Simulation summary

r2SCAN+rVV10 predicts that TaSBr3 [P-1] has a magnetic moment of 0.00 μB per atom.
DFT (r2SCAN) gives KBiP2O7 [P1] a volume of 15.5 Å³ per atom.
DFT (r2SCAN) gives ScFeRu2 [Fm-3m] a volume of 14.6 Å³ per atom.
Experimentally, CrTi2O5 (C2/c) has a volume of 10.37 Å³/atom (diffraction). r2SCAN+U predicts that CrTi2O5 [P-1] has a volume of 10.6 Å³ per atom.
r2SCAN+rVV10 gives Cd2Mn5Fe2S10 [C2] a magnetic moment of 0.79 μB per atom.
DFT (r2SCAN) gives Gd2Cr2C3 [C2/m] a volume of 13.8 Å³ per atom.
DFT (r2SCAN) gives ThUC2 [I41/amd] a density of 11.78 g/cm³, an energy above competing phases of 43 meV/atom, a cohesive energy of 6.98 eV/atom and a states at Fermi level of 0.62 per eV per atom.
DFT (PBEsol) predicts that ordered ZnTe0.8S0.2 [I-4m2] has a volume of 26.0 Å³ per atom.
DFT (PBE) gives gamma′-TaCo3 a formation energy of -0.24 eV per atom.
r2SCAN with spin-orbit coupling gives Ca2ZnN2 [I4/mmm] a spin splitting at the valence edge in r2SCAN of 0.000 meV, a Rashba coefficient of the valence edge in r2SCAN of 0.00 eV Å, a spin splitting at the conduction edge in r2SCAN of 0.000 meV, a Rashba coefficient of the conduction edge in r2SCAN of 0.00 eV Å and a valley splitting of the valence edge in r2SCAN of 0.000 meV.
r2SCAN+U gives Li2MnSn3O8 [P21/c] a largest atomic moment of 4.11 μB, a magnetisation of 0.00 T and a lead of parallel spins over the best other order of -17 meV per magnetic atom.
an optimally tuned hybrid (PBE-based, with a spin-orbit correction) gives RbK3Pt2Te4 [Pmm2] a theoretical excess of the least direct gap over the band gap, by the optimally tuned hybrid of 0.70 eV.
r2SCAN+rVV10 gives CdInBr3 [Cmcm] a density of 5.24 g/cm³, an energy above competing phases of 8 meV/atom and a cohesive energy of 2.60 eV/atom.
r2SCAN+U+rVV10 predicts that Ag2Mn3Cl8 [C2/m] has a density of 3.74 g/cm³ and an energy above competing phases of 36 meV/atom.
DFT (r2SCAN) predicts that Ti2MoB4 [Pmm2] has a volume of 9.5 Å³ per atom.
DFT (r2SCAN) predicts that FeSbO4 [Cmmm] has a theoretical least direct gap of 1.60 eV.
DFT (r2SCAN) gives Hf3Fe4Ge4 [Immm] a theoretical band gap of 0.00 eV.
DFT (r2SCAN) predicts that La2C2Te [C2/m] has a density of C p states at the Fermi level of 0.097 per eV per atom of any kind.
hybrid DFT (HSE06) gives Sr3ZrAs2S2 [R-3m] a theoretical band gap of 0.29 eV.
r2SCAN+rVV10 gives Pb2MnO4 [Fmm2] a formation energy of -1.57 eV per atom.
DFT (r2SCAN) predicts that V2SCl2 [R3m] has a theoretical band gap of 1.96 eV.
r2SCAN+rVV10 predicts that BrF3 [Cmc21] has a density of 3.81 g/cm³, an energy above competing phases of -27 meV/atom and a cohesive energy of 1.99 eV/atom.
DFT (r2SCAN) gives VNiBe [Pnma] a formation energy of -0.22 eV per atom.
DFT (PBE) predicts that perovskite SmTaON2 has a volume of 12.8 Å³ per atom.